We ran r2SCAN+U on Cu2VO3(AsO4) [Cm] and found that its largest atomic moment is 0.73 μB, its magnetisation is 0.00 T and its lead of parallel spins over the best other order is -6 meV per magnetic atom.
We ran DFT (r2SCAN) on Al2VO5 [Cmcm] (remark: the magnetic order is undecided) and found that its largest atomic moment is 0.78 μB, its magnetisation is 0.15 T and its lead of parallel spins over the best other order is 0.0 meV per magnetic atom.
We ran r2SCAN+U on Li5Cu6(P2O7)4 [P-1] (remark: the magnetic order is undecided) and found that its largest atomic moment is 0.74 μB, its magnetisation is 0.12 T, its size of the spin polarisation at Fermi level is 100 % and its lead of parallel spins over the best other order is 1 meV per magnetic atom.
We ran r2SCANh on monoclinic NaMn3Cl8 [C2/m] (remark: the magnetic order is undecided) and found that its largest atomic moment is 4.46 μB, its magnetisation is 0.00 T and its lead of parallel spins over the best other order is -2 meV per magnetic atom.
We ran r2SCAN+rVV10 on tetragonal Ca3Rh2Bi3 [P4/mmm] (remark: the magnetic order is undecided) and found that its largest atomic moment is 0.38 μB, its magnetisation is 0.05 T, its size of the spin polarisation at Fermi level is 49 % and its lead of parallel spins over the best other order is 0.0 meV per magnetic atom.
We ran DFT (r2SCAN) on tetragonal TaNb2Au [P4_2/mmc] (remark: the magnetic order is undecided) and found that its largest atomic moment is 0.12 μB, its magnetisation is 0.08 T, its size of the spin polarisation at Fermi level is 2 % and its lead of parallel spins over the best other order is 1 meV per magnetic atom.
When cubic CrRh3 [Pm-3m] is calculated with DFT (r2SCAN), the largest atomic moment is 2.85 μB, the magnetisation is 0.00 T, the size of the spin polarisation at Fermi level is 0.00 % and the lead of parallel spins over the best other order is -41 meV per magnetic atom.
We ran DFT (r2SCAN) on cubic Gd3MgO [Pm-3m] and found that its largest atomic moment is 7.08 μB, its magnetisation is 0.00 T, its size of the spin polarisation at Fermi level is 0.00 % and its lead of parallel spins over the best other order is -16 meV per magnetic atom.
We ran r2SCAN+U+rVV10 on delafossite CuFeO2 [R-3m] and found that its largest atomic moment is 4.00 μB, its magnetisation is 0.00 T and its lead of parallel spins over the best other order is -11 meV per magnetic atom. Experimentally, CuFeO2 (R-3m) has an ordered moment of 4.4 μB (delafosite, for Fe) and a saturation moment per atom of 1.25 μB (delafossite, rhombohedral, powder, in a saturating field, 8 K, pulsed-field magnetization).
We ran DFT (r2SCAN) on monoclinic Y4MnSe7 [Cm] and found that its largest atomic moment is 4.41 μB, its magnetisation is 0.00 T and its lead of parallel spins over the best other order is -5 meV per magnetic atom.
When Rb4Fe2O5 [C2/c] is calculated with r2SCAN+U, the largest atomic moment is 3.60 μB, the magnetisation is 0.00 T and the lead of parallel spins over the best other order is -149 meV per magnetic atom.
When tetragonal Ba3Fe2O6 [I4/mmm] is calculated with r2SCAN+U, the largest atomic moment is 3.72 μB, the magnetisation is 0.00 T and the lead of parallel spins over the best other order is -168 meV per magnetic atom.
We ran r2SCAN+U on monoclinic Cu2NiO2 [C2/c] and found that its largest atomic moment is 1.58 μB, its magnetisation is 0.00 T and its lead of parallel spins over the best other order is -2 meV per magnetic atom.
When monoclinic NbVO4 [C2/m] is calculated with r2SCAN+U, the largest atomic moment is 1.52 μB, the magnetisation is 0.00 T and the lead of parallel spins over the best other order is -3 meV per magnetic atom.
We ran DFT (r2SCAN) on tetragonal TiCo4Al3 [I4/mmm] and found that its largest atomic moment is 0.85 μB, its magnetisation is 0.00 T, its size of the spin polarisation at Fermi level is 0.00 % and its lead of parallel spins over the best other order is -33 meV per magnetic atom.
We ran DFT (r2SCAN) on hexagonal ZnSc4N3 [P6_3/mmc] and found that its largest atomic moment is 0.04 μB, its magnetisation is 0.03 T and its size of the spin polarisation at Fermi level is 42 %.
When MnCr2S4 [C2/m] is calculated with DFT (r2SCAN), the largest atomic moment is 4.23 μB, the magnetisation is 0.00 T and the lead of parallel spins over the best other order is -52 meV per magnetic atom. As measured, MnCr2S4 (Fd-3m) has an ordered moment of 4.7 μB (powder, for Mn, 4.2 K, neutron diffraction). As measured, MnCr2S4 (spinel, Fd-3m) has a saturation moment per atom of 0.181 μB (4.2 K, at 10 kOe).
We ran r2SCAN+U on Na2Ni3O5 [P-1] (remark: the magnetic order is undecided) and found that its largest atomic moment is 1.48 μB and its lead of parallel spins over the best other order is -1 meV per magnetic atom.
We ran hybrid DFT (HSE06) on monoclinic RbCo3O6 [C2/m] and found that its largest atomic moment is 1.01 μB, its magnetisation is 0.00 T and its lead of parallel spins over the best other order is -22 meV per magnetic atom.
When tetragonal CaCr4C4 [I4/m] is calculated with DFT (r2SCAN), the largest atomic moment is 0.73 μB, the magnetisation is 0.36 T, the size of the spin polarisation at Fermi level is 12 % and the lead of parallel spins over the best other order is 8 meV per magnetic atom.
When cubic LiPd7 [Fm-3m] is calculated with DFT (r2SCAN) (remark: the magnetic order is undecided), the largest atomic moment is 0.25 μB, the magnetisation is 0.16 T, the size of the spin polarisation at Fermi level is 21 % and the lead of parallel spins over the best other order is 2 meV per magnetic atom.
When orthorhombic Nb2Cr2C3 [Cmcm] is calculated with DFT (r2SCAN), the largest atomic moment is 1.64 μB, the magnetisation is 0.00 T, the size of the spin polarisation at Fermi level is 0.00 % and the lead of parallel spins over the best other order is -101 meV per magnetic atom.
When Cu5V2O10 [P21/c] is calculated with r2SCANh (remark: the magnetic order is undecided), the largest atomic moment is 0.72 μB, the magnetisation is 0.06 T and the lead of parallel spins over the best other order is -7 meV per magnetic atom.
When monoclinic ZnCoTe3O8 [C2] is calculated with r2SCAN+U, the largest atomic moment is 2.58 μB, the magnetisation is 0.00 T and the lead of parallel spins over the best other order is -12 meV per magnetic atom.
We ran r2SCAN+U on cubic Mn2Ge3O8 [P4_332] and found that its largest atomic moment is 4.06 μB, its magnetisation is 0.00 T and its lead of parallel spins over the best other order is -27 meV per magnetic atom.
We ran r2SCAN+U+rVV10 on triclinic Li8Fe4O11 [P1] and found that its largest atomic moment is 3.93 μB, its magnetisation is 0.00 T and its lead of parallel spins over the best other order is -22 meV per magnetic atom.
When orthorhombic Sc5Bi2 [Cmcm] is calculated with r2SCAN+rVV10 (remark: the magnetic order is undecided), the largest atomic moment is 0.34 μB, the magnetisation is 0.04 T, the size of the spin polarisation at Fermi level is 13 % and the lead of parallel spins over the best other order is -1 meV per magnetic atom.
We ran DFT (r2SCAN) on tetragonal ErV4Al8 [I4/mmm] (remark: 4f moments left out) and found that its largest atomic moment is 1.85 μB, its magnetisation is 0.00 T, its size of the spin polarisation at Fermi level is 0.00 % and its lead of parallel spins over the best other order is -219 meV per magnetic atom.
We ran DFT (r2SCAN) on CaCu5-type YFe5 [P6/mmm] and found that its largest atomic moment is 2.77 μB, its magnetisation is 1.58 T, its size of the spin polarisation at Fermi level is 65 % and its lead of parallel spins over the best other order is 163 meV per magnetic atom.
When orthorhombic CrGeO4 [Cmmm] is calculated with DFT (r2SCAN), the largest atomic moment is 1.82 μB, the magnetisation is 0.41 T, the size of the spin polarisation at Fermi level is 100 % and the lead of parallel spins over the best other order is 19 meV per magnetic atom.
When Ba3CoO5 [P4/ncc] is calculated with DFT (r2SCAN), the largest atomic moment is 2.93 μB, the magnetisation is 0.00 T and the lead of parallel spins over the best other order is -3 meV per magnetic atom.
We ran DFT (r2SCAN) on Ti4TaIr [C2/m] and found that its largest atomic moment is 0.39 μB, its magnetisation is 0.00 T, its size of the spin polarisation at Fermi level is 0.00 % and its lead of parallel spins over the best other order is -7 meV per magnetic atom.